Task: estimate the DFT (PBEsol) result for MgCdAs4 (space group F222, No. 22).
Answer: bulk modulus 43 GPa

Task: estimate the hybrid DFT (HSE06) result for KHS (space group I4/m, No. 87).
Answer: calculated lowest direct bandgap 4.374 eV

Task: estimate the PET-OMat-S (machine-learned potential) result for Zr8Ni3Ge (space group P422, No. 89).
Answer: bulk modulus 113 GPa

Q: What does PET-OMat-S+D3(BJ) (machine-learned potential) give for BeZnS2 (space group Pmc2_1, No. 26) (remark: without LO-TO splitting)?
A: The highest optical phonon frequency at Γ is 591 cm^-1.

Q: What does DFT (r2SCAN) give for B11 TiAu (space group P4/nmm)?
A: The density of states N(E) averaged over approximately E_F ± 0.2 eV is 0.504 states/eV per atom, the average Fermi velocity is 4.433 10⁵ m/s, the VRH shear modulus G is 66.88 GPa, the Young's modulus (Voigt–Reuss–Hill average) is 175.5 GPa, the elastic tensor component C11 is 201.9 GPa and the elastic tensor component C12 is 134.1 GPa.

Task: estimate the DFT (r2SCAN) result for Ga3AlBP5 (space group R3m, No. 160) (-2.25% uniaxial strain along [11-20]).
Answer: mean atomic volume 18.4 A^3/atom

Task: estimate the DFT (PBEsol) result for Ta3WN4 (space group P-6m2).
Answer: bulk modulus 374 GPa

Task: estimate the rVV10 result for CuSiO3 (space group Pmma, No. 51) (+3% uniaxial strain along [010]) (remark: not the ground state; without LO-TO splitting).
Answer: highest optical phonon frequency at Γ 1018 cm^-1

Q: What does DFT (LDA) give for CaZnSi2 (space group R-3m, No. 166)?
A: The mean atomic volume is 18.4 A^3/atom.

Q: What does SevenNet-0 (machine-learned potential) give for BaRh2Ga3 (space group P6/mmm, No. 191)?
A: The bulk modulus is 87 GPa.

Q: What does SOGGA give for CsHF (space group C2/m, No. 12)?
A: The lowest zone-center optical phonon frequency (negative if imaginary) is 35.96 cm^-1, the mean high-frequency relative permittivity is 2.218 and the directionally averaged long-wavelength refractive index is 1.489.

Task: estimate the hybrid DFT (HSE06) result for Ca2AgCuP2 (space group P-6m2, No. 187).
Answer: mean atomic volume 19.9 A^3/atom

Task: estimate the hybrid DFT (HSE06) result for Mg2Zn3S2Te3 (space group R3m, No. 160).
Answer: calculated band gap 1.59 eV

Task: estimate the DFT (LDA) result for YSc3C2Te2 (space group P3m1, No. 156) (remark: doubtful: it includes the strain energy of another functional's geometry).
Answer: ΔH_f -0.94 eV per atom

Q: What does DFT (PBEsol) give for HfZr2NiRu2 (space group I4mm, No. 107)?
A: The density of states N(E) averaged over approximately E_F ± 0.4 eV is 0.687 states/eV per atom, the VRH shear modulus G is 63.14 GPa, the Young's modulus (Voigt–Reuss–Hill average) is 170.1 GPa, the frequency of the highest optical mode at Γ in the computed cell is 226.9 cm^-1, the Poisson's ratio from the Hill-averaged bulk and shear moduli is 0.347 and the longitudinal wave velocity of the polycrystalline aggregate is 5.085 km s⁻¹.

Experiment gives ZnSiO3 (C2/c) a volume of 11.05 Å³/atom (diffraction).
Task: estimate the MACE-MPA-0 (machine-learned potential) result for ZnSiO3 (space group P-1, No. 2).
Answer: mean atomic volume 13.0 A^3/atom